Task: estimate the r²SCAN result for the (001) surface of Ru2P (Pnma).
Answer: E_surf 1.91 J/m^2

Q: What does r²SCAN give for the (110) MnFe14Si surface (Pm-3m, cubic) (slab: large)?
A: The hydrogen adsorption energy calculated with the r²SCAN functional is -0.78 eV, the E_ads of CH3 (r2SCAN) is 0.09 eV and the r2SCAN adsorption energy of H relative to that of CH3 is -0.87 eV.

Task: estimate the an estimate of Ce³⁺'s light (PBEsol ΔSCF and a learned potential's force constants) result for Y3O4Cl (Cmcm, orthorhombic).
Answer: predicted Stokes shift ΔS of the Ce³⁺ activator 0.24 eV and estimated PL linewidth of each Ce(III) doublet component at room temperature 202 meV

Task: estimate the GGA-PBEsol result for Y3SiN2 (P63/mmc, hexagonal).
Answer: ρ_calc 5.24 g/cc, signed distance to the hull of all other phases (positive above) 132 meV atom⁻¹ and Fermi-level density of states 0.18 per eV per atom

Q: What does r²SCAN give for a Va_{N}⁰ center in GaHf3N2 (P63/mmc, hexagonal)?
A: The change in total supercell magnetisation on introducing a vacancy is 0.00 μ_B.

Task: estimate the r²SCAN result for the (110) Cu2MgO4 surface (I41/a, tetragonal) (remark: may be polar).
Answer: E_surf 1.53 J/m^2

Task: estimate the r²SCAN result for a Fe_{i} center in HfTi5C4 (C2/m, monoclinic).
Answer: E_bind (single Fe interstitial) -2.20 eV, relaxation volume of one Fe interstitial 7.3 Å3 and change in total magnetization of the cell upon insertion of one Fe atom 0.25 μ_B

Q: What does r²SCAN give for the (111) Y3Tl surface (Pm-3m, cubic)?
A: The ΔE_ads of undissociated NH3 at the r²SCAN level is -0.96 eV.

Task: estimate the r²SCAN+U result for Zn2FeAlTi2(PO4)6 (R3, rhombohedral).
Answer: G-modulus 62 GPa and Young's modulus 163 GPa

Q: What does r²SCAN give for the (101) kesterite copper zinc silicon sulfide surface (I-4, tetragonal)?
A: The E_surf is 0.53 J/m^2.

Task: estimate the r²SCAN+rVV10 result for AgCuSnTe3 (P21/m, monoclinic).
Answer: volume 26.0 Å^3/atom

Task: estimate the r²SCAN result for MoSi (P4/nmm, tetragonal).
Answer: ρ_calc 7.40 g/cc, signed distance to the hull of all other phases (positive above) 57 meV atom⁻¹, cohesion energy 5.52 eV per atom and Fermi-level density of states 0.30 per eV per atom

Task: estimate the r²SCAN result for the (110) Hf2Be2In surface (P4/mbm, tetragonal).
Answer: E_surf 2.17 J/m^2

Q: What does r²SCAN give for the (010) surface of Ca20Ge9Si3O44 (P1)?
A: The E_surf is 0.86 J/m^2.

Task: estimate the r²SCAN+rVV10 result for the (010) LaGaTe2 surface (Pmc21, orthorhombic).
Answer: work function φ 4.47 eV

Task: estimate the HSE result for antifluorite rubidium monoxide.
Answer: calculated minimum direct band gap 3.34 eV and calculated electronic band gap Eg with SOC included 2.67 eV

Q: What does r²SCAN give for Ba3V4O13 (C2/c, monoclinic)?
A: The G-modulus is 15 GPa and the Young's modulus is 41 GPa.

Q: What does r²SCAN give for the (130) Ni2PdP surface (Cmcm, orthorhombic) (no spin)?
A: The E_surf is 1.55 J/m^2.

Task: estimate the r²SCAN+U result for Co7O2(AsO6)(AsO4) (Imma).
Answer: calculated bandgap energy 2.03 eV

Task: estimate the r²SCAN result for Sr3IrZn3 (C2/m, monoclinic).
Answer: ρ_calc 5.72 g/cc, signed distance to the hull of all other phases (positive above) 19 meV atom⁻¹, cohesion energy 2.70 eV per atom and Fermi-level density of states 0.58 per eV per atom

Experimentally, Sr2MgWO6 (I4/m) has an optical gap of 3.6 eV (onset of absorption, approximate).
Q: What does HSE give for double perovskite strontium magnesium tungstate (I4/m, tetragonal)?
A: The calculated minimum direct band gap is 4.50 eV.

Q: What does r²SCAN+rVV10 give for In5AsP4 (I-4, tetragonal)?
A: The ρ_calc is 4.94 g/cc, the signed distance to the hull of all other phases (positive above) is 1 meV atom⁻¹ and the cohesion energy is 3.40 eV per atom.

Q: What does r²SCAN give for Hf2Nb3Si4 (P41212, tetragonal)?
A: The ρ_calc is 8.41 g/cc, the signed distance to the hull of all other phases (positive above) is -81 meV atom⁻¹, the cohesion energy is 6.49 eV per atom and the Fermi-level density of states is 0.37 per eV per atom.

Task: estimate the r²SCAN result for Hf5AlPb2 (I4/mcm, tetragonal).
Answer: bulk modulus 117 GPa

Task: estimate the r²SCAN result for In3AlP4 (P-4m2).
Answer: volume 24.3 Å^3/atom

Q: What does r²SCAN+rVV10 give for Pb27Ti2IrO33 (P1)?
A: The bulk modulus is 27 GPa.

Q: What does r²SCAN+U give for Lu7ScW8O32 (C2, monoclinic)?
A: The bulk modulus is 172 GPa.

Task: estimate the HSE06, as a correction to r²SCAN+rVV10 result for the (1110) surface of CdBe4Te5 (I-4m2).
Answer: ionization energy I from DFT-HSE06 5.32 eV and EA (HSE06) 2.99 eV

Q: What does r²SCAN give for the (213) Nb5Si2As surface (I4/mcm, tetragonal)?
A: The E_surf is 2.09 J/m^2.

Q: What does r²SCAN give for MnCo6Al5 (P-3m1, trigonal)?
A: The square root of the Fermi-surface average of v_F² is 2.83 10⁵ m/s, the a-axis plasma frequency is 3.32 eV, the plasma frequency along the b axis is 3.32 eV and the plasma frequency ωp along c is 0.67 eV.

Q: What does RPBE give for the (100) RhBiSb surface (P21/c, monoclinic)?
A: The DFT-RPBE CO adsorption energy is -1.23 eV, the DFT-RPBE COOH adsorption energy is -0.25 eV and the difference in adsorption energies ΔΔE_ads(CO − COOH) at the RPBE level is -0.98 eV.

Q: What does HSE give for La8V7MoO32 (P1)?
A: The ρ_calc is 5.13 g/cc and the signed distance to the hull of all other phases (positive above) is 36 meV atom⁻¹.